Simulation summary

perovskite TiMnO3 by r2SCAN+U → volume 10.3 Å³ per atom [experimental value: TiMnO3 (R-3): volume = 10.89 Å³/atom (diffraction)]
monoclinic Mg3Sb2Se6 (C2/m), (1 3 0) slab by r²SCAN → surface energy 0.24 J/m²
orthorhombic Nb2NiO6 (Pbcn) by derived from displacements and Berry phases for the dielectric response (r2SCAN+U) → lowest polar vibration 129 cm⁻¹
tetragonal SnZnRu4Pa2 (P4/mmm) by r²SCAN → volume 17.7 Å³ per atom
rhombohedral Pb6TeO12 (R3), (01-12) slab by r²SCAN → surface energy 0.46 J/m²
Ti5Sn2H8 (I4/mmm) by r²SCAN → volume 10.2 Å³ per atom
cubic Pd3LaSe4 (Pm-3n) by fully quasi-harmonic phonons in HSE06 (with r2SCAN's k-mesh correction) → mean linear thermal expansion at 300 K in the full quasi-harmonic approximation by HSE06 8.7 10⁻⁶/K
monoclinic Ti3O5 (C2/m) by r²SCAN → largest atomic moment 0.57 μB, magnetisation 0.25 T, size of the spin polarisation at Fermi level 100 %, lead of parallel spins over the best other order 6 meV per magnetic atom
KNaGa2Sb8 (Pmn21), temperature: 300 by Boltzmann equation in PET-MAD, on a structure that the potential relaxed and DFT didn't → share of the lattice thermal conductivity that is tunnelling between modes at 300 K by the Boltzmann equation in a learned potential 14.51 %, share of the heat-carrying phonons' scattering that is by four-phonon collisions at 300 K by the Boltzmann equation in a learned potential 20.4 %, free path beyond which half of the heat is carried at 300 K by the Boltzmann equation in a learned potential 8.9 nm, lattice thermal conductivity along a at 300 K by the Boltzmann equation in a learned potential 1.36 W/(m K), lattice thermal conductivity along b at 300 K by the Boltzmann equation in a learned potential 0.34 W/(m K), lattice thermal conductivity along c at 300 K by the Boltzmann equation in a learned potential 0.36 W/(m K)
rhombohedral AlGaLiSiSb (R3m) by r²SCAN → theoretical least direct gap 0.86 eV
orthorhombic Al4Mn3Ge2 (Fdd2), double counting: fixed, bands: r2scan, kelvin: 600 by r2SCAN+DMFT at 600 K with a fixed double counting, paramagnetic, with an assumed rate for phonons → resistivity at 600 K by DMFT 493 μΩ cm
tetragonal Co3Fe2 (I4/mmm) by r²SCAN → net magnetic moment 2.27 μB per atom